Simulation summary

Compound  Space group  Theory  Result  observed
YCuS2  R-3m  HSE  calculated smallest valence-to-conduction band separation at the same k-point 2.79 eV  -
CdHfO3  Pnma  HSE  calculated smallest valence-to-conduction band separation at the same k-point 4.06 eV  -
Cs2AgSb  Cmcm  HSE  calculated bandgap energy 1.7 eV  -
magnesite (MgCO3)  R-3c  r²SCAN  V/N 9 A^3/atom  volume = 9.32 Å³/atom (diffraction)
Rb4HgCl6  Im-3m  r2SCAN+rVV10  ΔH_f -1.9 eV atom⁻¹  -
Pd3P2S8  P-3m1  G0W0 with the Bethe-Salpeter equation (from r2SCAN)  lowest direct exciton energy (G0W0+BSE) 2.33 eV  -
corundum-type Mg4Ta2O9  -  HSE  calculated bandgap energy 6.0 eV  -
NaCr2F6  P-1  r2SCAN+U  V/N 14 A^3/atom  -
CaYAlO4  Cmc21  r²SCAN  V/N 11 A^3/atom  -
Re3OsN  P-3m1  r²SCAN  ΔH_f -0.1 eV atom⁻¹  -
LuZn2PS2  P63mc  r2SCAN+rVV10  V/N 20 A^3/atom  -
Li2CoSnO4  P2/c  r2SCAN+U  V/N 10 A^3/atom  -